First-principles data

MgSiO3 (C2/m), at 6 GPa by DFT-r2SCAN -> computed smallest direct gap 5.777 eV; vs observed: MgSiO3 (enstatite, Pbca) at ambient pressure: band gap = 8.8 eV (300 K, normal-incidence specular reflectance)
Pt5Ga3 (Cmmm) by DFT-PBE -> volume 15.3 Å³ per atom; vs observed: volume = 14.74 Å³/atom (diffraction)
W6C5 (No. 12) by WC -> volume 10.9 Å³ per atom
PbCu2S2 (No. 139) by PET-OMat-S (machine-learned potential) -> bulk modulus 68 GPa
Au (Im-3m) by DFT-r2SCAN -> volume 17.7 Å³ per atom; vs observed: Au (Fm-3m): volume = 16.96 Å³/atom (diffraction)
Sb2AsPF (No. 12), (001) plane strained biaxially by -1% by PBE+D3(BJ) -> lattice constant a 10.79 Å, lattice constant b 3.878 Å, lattice constant c 11.32 Å, density 5.709 g/cm³, mean distance to the nearest neighbour 2.375 Å, shortest distance from As to its first shell of neighbours 2.465 Å
epsilon-FeSi (P213) by PET-OMat-S (machine-learned potential) -> longitudinal speed of sound in a polycrystal 7.964 km/s, transverse speed of sound in a polycrystal 4.667 km/s, elastic Debye temperature 692.9 K; vs observed: Debye temperature = 690 K (from elastic constants, ultrasonic elastic constants)
K2NiAs2 (Cmcm) by PET-OMat-S (machine-learned potential) -> volume 27.2 Å³ per atom; vs observed: volume = 26.32 Å³/atom (diffraction)
ScNbGe2 (No. 38) by PBE+D2 -> density of states within about 0.2 eV of the Fermi level 0.579 states/eV per atom, mean Fermi velocity 3.543 10⁵ m/s
SrZnH2F2 (No. 65) by DFT-PBE -> computed band gap 0.75 eV
ordered Hf0.8Zr0.2N (No. 139), (001) plane strained biaxially by -1% by DFT (LDA) -> volume 11.0 Å³ per atom
Zr3GeO8 (No. 121) by rigid-ion Morse (force field) -> volume 11.1 Å³ per atom; vs observed: volume = 10.91 Å³/atom (diffraction)
t-HfO2 by DFT-PBEsol -> lattice constant a 3.552 Å, lattice constant c 5.131 Å, density 10.80 g/cm³, mean distance to the nearest neighbour 2.057 Å; vs observed: HfO2 (phase not stated): density = 10.108 g/cm³ (X-ray diffraction)
WS2 (No. 194), (0001) plane strained biaxially by -1.5% by HSE06@PBE -> computed band gap 1.37 eV; vs observed: unstrained WS2 (P63/mmc): band gap = 1.35 eV (indirect)
ordered WS1.5Se0.5 (No. 164) by rev-vdW-DF2 (remark: doubtful: it includes the strain energy of another functional's geometry) -> formation energy -0.91 eV per atom
PbCuHfO4 (I4mm) by MACE-MPA-0 (machine-learned potential) -> lowest optical phonon at the zone centre (negative if imaginary) 47.46 cm⁻¹
CuInSn2O6 (Pmm2), -2.4% uniaxial strain along [001] by HSE03 -> largest spin moment on one atom 0.070 μB
zinc-blende InAs (F-43m), -0.8% biaxial strain in the (001) plane by DFT-PBE -> volume 29.4 Å³ per atom; vs observed: unstrained InAs (F-43m): volume = 27.79 Å³/atom (diffraction)
MnTe (P63/mmc), +1.5% shear strain between [0001] and [1-100] by LDA (VWN) -> magnetic moment 0.00 μB per atom
wurtzite SiGe (P63mc) by DFT-PBE -> formation energy 0.05 eV per atom
tetragonal Mo2B (No. 140), (001) plane strained biaxially by +2% by DFT-r2SCAN -> volume 12.5 Å³ per atom; vs observed: unstrained Mo2B (I4/mcm): volume = 12.15 Å³/atom (diffraction)
Sc2TaNbO8 (No. 82) by vdW-DF2 -> hole mass (harmonic mean over directions) 1.780 m_e
HfZr3O8 (I-42m), at 12 GPa by DFT-PBEsol -> lowest optical phonon at the zone centre (negative if imaginary) 123.0 cm⁻¹
PbWO5 (No. 38) by DFT-PBEsol -> computed band gap 0.62 eV